First-principles data

- perovskite MgNaF3 (space group No. 62): LAK formation enthalpy -3.62 eV atom⁻¹; vs measured: formation enthalpy = -1716 kJ/mol (298 K)
- tetragonal YPO4: DFT (r2SCAN) cohesive energy 6.43 eV atom⁻¹
- fluorite-type LaH2 (space group No. 225): PBE+D3 mean atomic volume 14.6 A^3/atom; vs measured: volume = 15.17 Å³/atom (diffraction)
- Al2Fe3Si3O12 garnet: revPBE theoretical electronic band gap 0.21 eV
- ZnCs2Ge3Se8 (space group No. 19): LAK mean atomic volume 32.5 A^3/atom; vs measured: volume = 30.14 Å³/atom (293 K, diffraction)
- Cd4As2Br3 (space group No. 205): revPBE+D3 formation enthalpy -0.43 eV atom⁻¹
- fluorite CdF2 (space group No. 225): PBE0 θ_D 317 K; vs measured: Debye temperature = 321.9 K (fluorite, 295 K, from elastic constants, Hill average of single-crystal constants, ultrasonic pulse)
- calcite-type FeBO3: AM05 theoretical electronic band gap 0.66 eV